CrAl2 intermetallic (Pnma), no spin by SOGGA -> average volume per atom 13.5 Å^3/atom
K2TeO4 (I4/mmm), on the lattice of Rb2TeO4 by r2SCAN -> CBM effective mass 0.61 mₑ
cesium cobalt chloride CsCoCl3 (P6_3/mmc) by r2SCAN (remark: doubtful: the run may have ended in a false, metastable or unconverged electronic or spin state) -> DOS within ~0.2 eV of E_F 1.114 states/eV per atom, spin polarisation in the vicinity of the Fermi level -100 %, highest spin magnetic moment among all atomic sites 2.596 Bohr magnetons; vs measured: ordered moment 3.11 μB (single crystal, for Co, neutron diffraction)
V2PdCu intermetallic (P4/mmm) by LDA -> bulk modulus B_0 228 GPa
vanadium nickel sulfide VNi4S4 (I-42m), on the lattice of HfNi4S4 by r2SCAN -> mean nearest-neighbour distance 2.260 Å, average V-site bond length (10 nearest neighbors) 2.501 Å
YGa intermetallic (Cmcm) by HSE06 -> bulk modulus B_0 70 GPa
AlRbAsH (P6_3mc), on the lattice of RbAlPH by r2SCAN -> CBM effective mass 0.44 mₑ
MnCr4Al (F-43m), on the lattice of WCr4Al by PBEsol+DMFT -> largest screened d-shell local moment in the paramagnetic phase 1.910 Bohr magnetons, largest instantaneous d-shell moment m_inst 2.740 Bohr magnetons, quasiparticle mass enhancement 1/Z 2.522
Pb3STeSe (C2/m), -1.2% biaxial strain in the (100) plane by r2SCAN -> directional harmonic mean hole mass ⟨1/m_h*⟩⁻¹ 0.139 mₑ, strain energy 1.826 meV per atom, mean in-plane stress σ_∥ (positive = tensile) -0.816 GPa
AgBC4N4 (P-43m) by GW (G0W0@HSE06) -> calculated band gap 8.01 eV
ordered Hf2.5Ti1.5W3 (Pm) by PBEsol -> average volume per atom 17.3 Å^3/atom
MnB4 (Pnnm), +0.75% uniaxial strain along [100] by PBEsol -> DOS within ~0.2 eV of E_F 0.198 states/eV per atom, spin polarisation in the vicinity of the Fermi level -11.48 %, highest spin magnetic moment among all atomic sites 0.531 Bohr magnetons, strain energy 0.459 meV per atom, tension-positive uniaxial stress 3.660 GPa
FrRbK2Cl4 (P2/m), on the lattice of CsRbK2Cl4 by PBEsol -> calculated band gap 4.68 eV
hafnium manganese carbide HfMnC (P-62m), -1.6% biaxial strain in the (0001) plane by r2SCAN -> ε_zz (z normal to the (0001) plane) 0.872 %
La6WO12 (R-3) by GW (G0W0@r2SCAN) -> calculated band gap 5.02 eV
Ga5InBSb7 (R3m) by HSE06 -> calculated band gap 0.00 eV
lithium cobalt oxide LiCoO2 (P6_3/mmc) by PET-OMat-S (machine-learned potential) -> single-crystal elastic constant C11 318.2 GPa, single-crystal elastic constant C12 87.24 GPa, single-crystal elastic constant C13 58.39 GPa, single-crystal elastic constant C33 251.1 GPa, single-crystal elastic constant C44 -10.17 GPa
AgCu2 intermetallic (Cmcm) by PBEsol -> DOS within ~0.2 eV of E_F 0.307 states/eV per atom
NdOI (P4/nmm) by optB88-vdW+U -> magnetic moment 1.00 μB/atom
Mg2PdO3 (Immm), on the lattice of Mg2NiO3 by HSE06 (remark: doubtful: a missing or small moment may come from starting with too little spin, or none) -> calculated band gap 0.00 eV
CoIrAl intermetallic (F-43m) by PET-OMat-S (machine-learned potential) -> longitudinal wave speed c_L in a polycrystal 4.438 km s⁻¹, polycrystalline shear wave velocity 1.729 km s⁻¹, Debye characteristic temperature from elastic data 231.6 K
NiCO3 (R-3c), +2% uniaxial strain along [1-100], other dimensions held by r2SCAN (remark: not the ground state) -> mean nearest-neighbour distance 1.447 Å, min. Ni–1NN distance 2.069 Å, longest Ni bond length in the first coordination shell 2.101 Å
C7H3ClN2O2 (P-1), at 1.5 GPa by HSE06+D3(BJ) -> calculated band gap 3.68 eV
Zr2AuAg3K4S8 (C2), +0.8% uniaxial strain along [001] by HLE16 -> calculated band gap 2.69 eV